DFT results

Within r2SCAN+D3(BJ), Na2AgAl3O6 (space group C2/m) (C2/m order with 56% unlike pairs) is found to have an energy relative to the C2/m order with 67% unlike pairs of -3.910 meV/atom.
Within PBE+SOC, Sr3Hg3As2P (space group P-6) (on the lattice of Ca3Hg3As2P) is found to have a density of states within about 0.2 eV of the Fermi level of 0.367 states/eV per atom.
CdZn2S2Se (space group P3m1) was studied in DFT-PBEsol (remark: doubtful), where its mean electronic relative permittivity equals 6.676 and its long-wavelength refractive index (mean over directions) equals 2.584.
MgZn2Te3 (space group P3m1) (+0.8% biaxial strain in the (11-20) plane) was studied in DFT-r2SCAN, where its lattice constant a equals 4.411 Å, its lattice constant c equals 21.89 Å, its density equals 4.878 g/cm³, its mean distance to the nearest neighbour equals 2.680 Å, its shortest distance from Mg to its first shell of neighbours equals 2.748 Å and its longest distance from Mg to its first shell of neighbours equals 2.820 Å.
Within DFT-PBEsol, La2PdPtSi4 (space group Amm2) is found to have an energy of formation of -0.8 eV per atom.
Within DFT (LDA), PdPtCo2O4 (space group C2/m) (+2% biaxial strain in the (010) plane) (remark: doubtful) is found to have an energy relative to the unstrained cell of 12.66 meV/atom.
Na2SnCl6 (space group Fm-3m) was studied in HSE06@PBE, where its computed smallest direct gap equals 3.675 eV.
Experiment gives AlN (P63mc) a volume of 10.43 Å³/atom (diffraction). AlN (space group P-6m2) (started as P-6m2) was studied in rVV10, where its volume equals 13 Å³ per atom.